DFT results

compound & symmetry & case & theory & remark & result & measured \\
\hline
SmNiRuGe2 & I-4m2 & 3 GPa & MVS & - & electronic DOS in a window of about ±0.2 eV centered on the Fermi energy 1.171 states/eV per atom; spin polarization ratio near the Fermi energy 64.01 %; largest single-site spin moment (m_max) 5.337 Bohr magnetons & - \\
Sc8BiSbTe6 & Fmm2 & -1% uniaxial strain along [010] & HSE06 & - & calculated band gap 0.00 eV & - \\
Ti3NP & I4/mcm & - & MACE-MPA-0 (machine-learned potential) & without LO-TO splitting & highest optical phonon frequency at Γ 490 1/cm & - \\
ilmenite-type ZnSnO3 & R-3 & - & HSE06+BSE & - & optical reflectance for 589 nm light 12.87 %; refractive index at a wavelength of 589 nm 2.119 & - \\
ScSb & P6_3/mmc & - & OFR2 & - & formation energy from the elements -1.05 eV/atom & ScSb (Fm-3m): formation enthalpy = -224 kJ/mol (298 K, direct synthesis calorimetry) \\
CuAl2S3I & Cm & +4.5% [100] uniaxial strain & r2SCAN & - & V/N 23.0 Å³ per atom & - \\
SrPtPb & P2_13 & - & HSE06 & - & calculated band gap 0.00 eV & - \\
CoNiCu3 & Cm & under +3.6% shear between [001] and [010] & PBEsol & - & electronic DOS in a window of about ±0.4 eV centered on the Fermi energy 0.704 states/eV per atom; spin polarization ratio near the Fermi energy -47.71 %; largest single-site spin moment (m_max) 1.639 Bohr magnetons; strain energy 5.140 meV atom⁻¹; shearing stress 4.167 GPa & - \\
GaB3N4 & Imm2 & at 6 GPa & r2SCAN+D4 & - & average electron effective mass 0.43 m_0 & - \\
BaMgSi & P63/mmc & - & rMS-RPBEl & - & V/N 31.1 Å³ per atom & BaMgSi (P4/nmm): volume = 27.88 Å³/atom (diffraction) \\
MnP-type VS & - & -0.8% [100] uniaxial strain & r2SCAN & - & V/N 13.5 Å³ per atom & unstrained VS (Pnma): volume = 14.11 Å³/atom (diffraction) \\
La2PbI2 & R-3m & - & r2SCAN+D3(BJ) & - & threshold energy for strong absorption (10 per micrometer) 0.767 eV; optical reflectance for 589 nm light 24.61 %; refractive index at a wavelength of 589 nm 2.597; extinction coefficient k at 589 nm 0.917; refractive index at a wavelength of 193 nm 1.565; extinction coefficient k at 193 nm 1.772 & - \\
SrCaSc4O8 & Amm2 & keeping the SrCaY4O8 lattice & r2SCAN & - & average electron effective mass 1.01 m_0 & - \\
V2Rh3Pt & Cmmm & under +1.5% shear between [010] and [001] & r2SCAN & - & mean nearest-neighbor separation 2.646 Å; shortest Pt–X distance (X in the first shell) 2.674 Å; longest Pt bond length in the first coordination shell 2.709 Å & - \\
YCoNi3Sn6 & Cm & -2% equibiaxial strain in (001) & PBEsol & - & electronic DOS in a window of about ±0.4 eV centered on the Fermi energy 0.564 states/eV per atom; strain energy 4.871 meV atom⁻¹; ⟨σ_∥⟩ (tension positive) -2.123 GPa & - \\
Mg2BeCd2HgSe6 & Pm & - & PBEsol & - & average electron effective mass 0.12 m_0 & - \\
AgInSe2 & R3m & - & PBEsol & - & electronic DOS in a window of about ±0.4 eV centered on the Fermi energy 0.175 states/eV per atom & - \\
Pb4SnSe2Te3 & R3m & at 1 GPa & HSE06 & - & a-axis length 4.451 Å; unit cell dimension c 54.56 Å; ρ 7.919 g/cm3; mean nearest-neighbor separation 3.118 Å; shortest Se–X distance (X in the first shell) 3.060 Å; longest Se bond length in the first coordination shell 3.108 Å & - \\
ThSi2-type YSi2 & I4_1/amd & - & HSE06 & - & V/N 19.1 Å³ per atom & YSi2 (P6/mmm): volume = 17.53 Å³/atom (diffraction) \\
6R-TaS2 & - & -4.5% (0001) biaxial strain, out-of-plane dimension fixed & rev-vdW-DF2 & - & electronic DOS in a window of about ±0.2 eV centered on the Fermi energy 0.524 states/eV per atom; strain energy 65.30 meV atom⁻¹; ⟨σ_∥⟩ (tension positive) -12.90 GPa & - \\
Zn7Cu & Fmmm & -4.5% (010) biaxial strain, out-of-plane dimension fixed & r2SCAN & doubtful: the k-mesh, or the interpolation on it, may be too coarse & electronic DOS in a window of about ±0.2 eV centered on the Fermi energy 0.259 states/eV per atom & - \\
BaAl2NbO6 & I-42m & - & BLYP & - & calculated band gap 0.00 eV & - \\
Cs5CoSeO2 & P4/mmm & - & LDA+U & - & V/N 33.1 Å³ per atom & - \\
C10H8P3O6V & C2 & - & r2SCAN+D3(BJ) & - & formation energy from the elements -0.37 eV/atom & - \\